DFT results

With SevenNet-0 (machine-learned potential), we obtain for SnPb2SeTe2 (P-3m1, #164) (+1.2% strain applied along the [11-20] axis) a V/N of 32.9 Å³/atom.
Calculations on Cr2PBr2I (Pmm2, #25) (moments aligned ferromagnetically) with r2SCAN+rVV10 yield a V/N of 24.9 Å³/atom.
Calculations on ScGeSbTe4 (P2, #3) with PET-OMat-S (machine-learned potential) yield a V/N of 31.5 Å³/atom.
With optB88-vdW, we obtain for C15 MgZn2 (Fd-3m) a V/N of 16.5 Å³/atom. Experimentally, MgZn2 (P63/mmc) has a volume of 16.23 Å³/atom (diffraction).
With PET-OMAD-S (machine-learned potential), we obtain for Be3Sn (P-6m2, #187) a V/N of 14.0 Å³/atom.
Calculations on HfW2TiO8 (P2/m) (+2.4% biaxial strain in the (001) plane) with PET-OMat-S (machine-learned potential) (remark: doubtful: it relaxed to a cell whose proportions differ from the given one's by over 8%) yield a V/N of 12.2 Å³/atom.
Calculations on Lu2Si2O7 (Fd-3m, #227) (+1% strain applied along the [110] axis) with PBEsol yield a V/N of 9.9 Å³/atom. Measurements on unstrained Lu2Si2O7 (C2/m) find a volume of 12.51 Å³/atom (293 K, diffraction).
With SevenNet-0 (machine-learned potential), we obtain for Al3P2As (P3m1, #156) (+1.5% strain applied along the [0001] axis) a V/N of 21.8 Å³/atom.
With PET-OMAD-S (machine-learned potential), we obtain for delta-YH2 (Fm-3m) a V/N of 11.4 Å³/atom. Experimentally, YH2 (Fm-3m) has a volume of 11.71 Å³/atom (diffraction).
Calculations on KScTi2O6 (Pmm2) (at 15 GPa) with SevenNet-l3i5 (machine-learned potential) yield a V/N of 11.2 Å³/atom.
Calculations on SrCaRu2O6 (Imm2) (-0.75% uniaxial strain along [100]) with PBEsol yield a V/N of 11.6 Å³/atom.
With MACE-MPA-0 (machine-learned potential), we obtain for PdNiGeSi (Pm, #6) (pressurized to 3 GPa) a V/N of 13.9 Å³/atom.